compound  symmetry  method  result  lab value
Lu₂MnPt₂  C2/c  r²SCAN  maximum atomic magnetic moment μ_max 3.93 μ_B; spontaneous magnetization 0.00 T; absolute spin polarisation at the Fermi level 0.0 %; energetic preference for ferromagnetism over the lowest-lying alternative ordering -62.4 meV per magnetic atom  -
Th₂RuSi₃  Fmmm  r²SCAN  magnetic moment per atom 0.0 Bohr magnetons per atom  -
ScTiN₂  I4₁/amd  r²SCAN  density ρ 4.86 g/cc; energy above the lowest-energy combination of other phases 26 meV/atom; cohesive energy (E_coh) 6.61 eV per atom; density of states at the Fermi level 0.33 per eV per atom  -
RbCoO₂  Pna2₁  r2SCAN+U  maximum atomic magnetic moment μ_max 2.70 μ_B; spontaneous magnetization 0.00 T; energetic preference for ferromagnetism over the lowest-lying alternative ordering -261 meV per magnetic atom  -
MgNi₃Be₂  P6/mmm  r²SCAN  average volume per atom 11 Å3/atom  -
NaLi₂F₃  Cmc2₁  DD-r2SCANH  difference between the lowest direct and fundamental band gaps (E_dir − Eg) in DD-r2SCANH 0.00 eV  -
iron pyroborate (Fe₂B₂O₅)  P1̄  r²SCAN  formation energy per atom -2.0 eV per atom  -
antiperovskite Sc₃PbB  -  r²SCAN  bulk modulus K 84 GPa  -
LiGdMgSn  F4̄3m  r²SCAN  density ρ 5.75 g/cc; energy above the lowest-energy combination of other phases 285 meV/atom; cohesive energy (E_coh) 2.90 eV per atom; density of states at the Fermi level 0.50 per eV per atom  -
VO  C2/m  r2SCAN+U  calculated smallest direct gap 2.46 eV  -
cadmium chromium sulfide thiospinel  -  PBE  density ρ 4.18 g/cc; energy above the lowest-energy combination of other phases -8 meV/atom; cohesive energy (E_coh) 3.75 eV per atom  density = 4.23 g/cm³ (spinel)
SrNiO3  I4/mcm  r²SCAN  formation energy per atom -1.8 eV per atom  -
RaCaSn  Pnma  r²SCAN  density ρ 5.32 g/cc; energy above the lowest-energy combination of other phases -47 meV/atom; cohesive energy (E_coh) 3.01 eV per atom  -
NaLi₃SrP₂  R3m  r²SCAN  density ρ 2.34 g/cc; energy above the lowest-energy combination of other phases 24 meV/atom; cohesive energy (E_coh) 2.93 eV per atom  -
MnV₄O₅  Immm  r2SCAN+U  magnetic moment per atom 0.0 Bohr magnetons per atom  -
TiFe  Cmmm  r²SCAN  magnetic moment per atom 0.2 Bohr magnetons per atom  -
Ag2Te  P212121  PBE  average volume per atom 26 Å3/atom  Ag2Te (P21/c): volume = 22.58 Å³/atom (295 K, diffraction)
KTlBr₂  R3̄m  r2SCAN+rVV10  magnetic moment per atom 0.0 Bohr magnetons per atom  -
LiCu₂Si₂  P4/mbm  a learned potential, on a structure that the potential relaxed and DFT didn't  MLIP-relaxed volume (no DFT relaxation) 13.69 Å3/atom; ΔEf with both energy and relaxation from an ML potential instead of DFT 0.061 eV per atom; MLIP energy above competing phases (MLIP-relaxed structure, no DFT relaxation) 214 meV/atom  -
PdTl₂  I4/mcm  r²SCAN  magnetic moment per atom 0.0 Bohr magnetons per atom  -
rock-salt CrN  Fm-3m  r²SCAN  maximum atomic magnetic moment μ_max 2.33 μ_B; spontaneous magnetization 0.00 T; energetic preference for ferromagnetism over the lowest-lying alternative ordering -249 meV per magnetic atom  ordered moment = 2.4 μB (for Cr, in the orthorhombic phase below the Néel point, by neutron diffraction)
NiHAsO₄·H₂O  Cmc2₁  r2SCAN+U  formation energy per atom -1.3 eV per atom  -
Na₂Ag(CN)₃  Cm  HSE06  calculated smallest direct gap 4.08 eV  -
Mg2GeO4  Fd-3m  G0W0 with the Bethe-Salpeter equation (from r2SCAN)  calculated optical band gap (G0W0-BSE) 6.07 eV; lowest zero-momentum exciton energy EX (G0W0/BSE) 6.07 eV; calculated exciton binding energy Eb accounted for in the optical band gap 0.45 eV  Mg2GeO4 (spinel, Fd-3m): optical gap = 5.1 eV (film, spectroscopic ellipsometry)